We ran DFT (LDA) on Ba3Rh6Zn2Cd [C2/m] (remark: doubtful: it includes the strain energy of another functional's geometry) and found that its formation enthalpy is -0.18 eV/atom.
We ran PET-OMat-S (machine-learned potential) on BaSrHgSb$_{2}$ [Cmc2$_{1}$] and found that its formation enthalpy is -0.82 eV/atom.
We ran DFT (r2SCAN) on In$_{4}$SbP$_{3}$ [P$\bar{4}$3m] and found that its formation enthalpy is -0.30 eV/atom.
When K$_{2}$NbBiO$_{6}$ [Fm$\bar{3}$m] is calculated with DFT (LDA) (remark: doubtful: it includes the strain energy of another functional's geometry), the formation enthalpy is -2.18 eV/atom.
We ran DFT-PBEsol on NbZr$_{3}$CN$_{3}$ [Pmm2] and found that its formation enthalpy is -1.56 eV/atom.
We ran SOGGA on Na$_{2}$LaBiS$_{4}$ [P2/m] (remark: doubtful: it includes the strain energy of another functional's geometry) and found that its formation enthalpy is -1.27 eV/atom.
We ran DFT (r2SCAN) on Zr$_{2}$Co [I4/mcm] and found that its formation enthalpy is -0.18 eV/atom. When Zr2Co (I4/mcm) is measured, the formation enthalpy is -79.19 kJ/mol (298 K, direct synthesis calorimetry).
When PdPtBr6 [R-3] is calculated with PET-OMat-S (machine-learned potential), the formation enthalpy is -0.36 eV/atom.
We ran LAK on Ta2WNb3 [Amm2] (remark: doubtful: it includes the strain energy of another functional's geometry) and found that its formation enthalpy is 0.03 eV/atom.
When BaSr$_{2}$Ca$_{3}$As$_{6}$ [R32] is calculated with SCAN, the formation enthalpy is -1.25 eV/atom.
When Ag$_{2}$B$_{2}$S$_{3}$Se [C2] is calculated with hybrid DFT (HSE06), the formation enthalpy is -0.28 eV/atom.
We ran mBEEF on CaHfO$_{3}$ [Cmcm] and found that its formation enthalpy is -3.61 eV/atom. As measured, CaHfO3 (Pnma) has a formation enthalpy of -425.1 kcal/mol (298 K).
We ran hybrid DFT (HSE06) on In$_{2}$Ga$_{3}$Sb$_{5}$ [I$\bar{4}$m2] and found that its formation enthalpy is -0.23 eV/atom.
We ran hybrid DFT (HSE06) on RbKLiP [P6$_{3}$mc] and found that its formation enthalpy is -0.33 eV/atom.
We ran DFT-PBEsol on GeTiO$_{4}$ [Cc] and found that its formation enthalpy is -2.33 eV/atom.
When LiIrS2 [P63/mmc] is calculated with PET-OMAD-S (machine-learned potential), the formation enthalpy is -0.71 eV/atom.